DFT results

1. PbTaSe2 (P-6m2): r2SCAN meta-GGA energy required to separate the solid into free neutral atoms 4.71 eV/atom
2. B2 ScAu: HSE06 hybrid DFT cell volume per atom 19 Å³ per atom [experiment: volume = 19.14 Å³/atom (diffraction)]
3. B1 strontium sulfide: HSE06+D3 static εr 10 [experiment: static permittivity = 9.4]
4. B4 zinc oxide: PBE0 (remark: without LO-TO splitting) top zone-centre optical mode 552 cm^-1 [experiment: highest zone-centre phonon = 552 cm⁻¹ (the silent B1 mode, at 10 K, by inelastic neutron scattering, on a single crystal)]
5. NaI (sodium iodide) (Fm-3m): HSE06 hybrid DFT electronic dielectric constant 3.14 [experiment: electronic permittivity = 2.93 (square of refractive index)]
6. monoclinic CaSi2O5: r2SCANh G_iso 79.1 GPa, E_iso 208 GPa, Poisson's ratio (polycrystalline average) 0.314, elastic modulus C11 283 GPa, elastic modulus C12 94.1 GPa, elastic modulus C13 98.2 GPa
7. rock-salt barium selenide (Fm-3m), on the r2SCAN+rVV10 structure: r2SCAN+rVV10 with independent particles and HSE06's gap, at long wavelengths RI 2.19, birefringence δ 0.000 [experiment: refractive index = 2.289 (at 560 nm)]
8. pyrite-type platinum diantimonide (Pa-3): DFT (PBEsol) cell volume per atom 22 Å³ per atom [experiment: volume = 22.28 Å³/atom (diffraction)]
9. AlB2-type magnesium diboride (P6/mmm): r2SCAN meta-GGA G_iso 129 GPa, E_iso 303 GPa, Poisson's ratio (polycrystalline average) 0.173, elastic modulus C11 450 GPa, elastic modulus C12 51.6 GPa, elastic modulus C13 34.5 GPa [experiment: shear modulus = 115.6 GPa (polycrystal, 295 K, resonant ultrasound spectroscopy), Young's modulus = 273.5 GPa (ceramic, resonant ultrasound spectroscopy), Poisson's ratio = 0.181 (ceramic, resonant ultrasound spectroscopy)]
10. rock-salt CrN (Fm-3m): r2SCAN+D4 K0 273 GPa [experiment: bulk modulus = 257 GPa (powder, 300 K, synchrotron X-ray diffraction in a large-volume press)]
11. ZrTe3O8 (Ia-3): r2SCANh electronic dielectric constant 4.10
12. NbN (niobium nitride) (Fm-3m): r2SCAN+rVV10 K0 332 GPa [experiment: bulk modulus = 348 GPa]
13. barite-type barium chromate: r2SCANh elastic modulus C33 108 GPa, elastic modulus C44 1.9 GPa, elastic modulus C66 18.7 GPa
14. defect chalcopyrite HgIn2Te4: r2SCAN0 calculated energy gap 2.2 eV [experiment: band gap = 0.86 eV]
15. Pb4V2O4(Se2O5)(SeO3)4 (Fdd2): revPBE (remark: it relaxed far from the starting structure) calculated direct gap Eg^dir 2.43 eV
16. AgIO3 (silver iodate) (Pca21): LAK enthalpy of formation -0.5 eV/atom [experiment: formation enthalpy = -40.9 kcal/mol (298 K)]
17. spinel iron orthogermanate: optB88-vdW net magnetic moment μ 1.1 Bohr magnetons per atom
18. braunite Mn7SiO12: HSE06+D3 (remark: D3 may have made this false) a-axis length 9.384 Å, lattice constant c 18.571 Å [experiment: a = 9.432, c = 18.703 Å (braunite, single crystal, X-ray diffraction)]
19. CdI2-type hafnium ditelluride: SCAN cell volume per atom 32 Å³ per atom
20. hcp Cd (P63/mmc): r2SCAN+D3 longitudinal elastic wave velocity 3.22 km s⁻¹, shear-wave speed 1.75 km s⁻¹, Debye temperature 202 K [experiment: longitudinal speed of sound = 2.8 km/s, transverse speed of sound = 1.5 km/s (293 K, isotropic solid), Debye temperature = 209 K (A3)]
21. Na2ZnGe2Se6 (I4/mcm), on the r2SCAN+rVV10 structure: r2SCAN with spin-orbit coupling calculated energy gap 1.6 eV [experiment: Na2ZnGe2Se6 (tetragonal): band gap = 2.36 eV]
22. β-gallium(III) selenide: PBE+D3 a-axis length 6.681 Å, b-axis length 11.662 Å, lattice constant c 6.665 Å, beta 108.90 deg [experiment: a = 6.661, b = 11.652, c = 6.649 Å (X-ray powder diffraction, on the paper's own axes)]
23. MgNb2O6 (Pbcn), on the r2SCAN+D4 structure: r2SCAN meta-GGA (remark: of the electrons alone, at long wavelengths) RI 2.14, birefringence δ 0.201
24. rock-salt lithium bromide (Fm-3m): DFT (PBE) static εr 18 [experiment: static permittivity = 13.33]